r2SCAN gives Mg4CdHgZn2Se8 in Pm a hole mass (harmonic mean over directions) of 0.390 m_e and an energy of mixing from Mg2HgZnSe4 and Mg2CdZnSe4 in the R3m structure of 0.077 meV/atom. PBEsol predicts that CaMnSb2 in P4/nmm, No. 129 (remark: not the ground state) has a density of states within about 0.2 eV of the Fermi level of 0.647 states/eV per atom, a spin polarisation near the Fermi level of -6.51 % and a largest spin moment on one atom of 3.138 μB. r2SCAN gives neutral antisite Pd on the Cu sublattice in RhPdCuAl in F-43m, No. 216 (32-atom supercell, referenced to the pure elements) a formation energy of 0.75 eV. HSE12s gives Zn-site In (next to 3 Hf, 8 Ni and 3 Zn) in HfNi3Zn2 in P-3m1, No. 164 (1/12 substitution) a density of states within about 0.4 eV of the Fermi level of 0.432 states/eV per atom. HSE06 gives NaLiTe in P4/nmm, No. 129 a volume of 24.9 Å³ per atom. Experiment gives NaLiTe (Pnma) a volume of 25.07 Å³/atom (diffraction). r2SCAN predicts that the (10-10) CrRh5 surface in P-62m, No. 189 (8.0 Å thick film) has a density of states within about 0.2 eV of the Fermi level of 1.500 states/eV per atom. HSE06 predicts that RuCo2PtAl4 in R-3m has a density of states within about 0.4 eV of the Fermi level of 0.306 states/eV per atom. PBEsol+SOC predicts that the (100) Ti2VSi2 surface in P4/mbm, No. 127 (6.4 Å thick film) has a density of states within about 0.2 eV of the Fermi level of 0.925 states/eV per atom, a largest spin moment on one atom of 1.097 μB and a largest orbital moment on one atom, in size of 0.024 μB.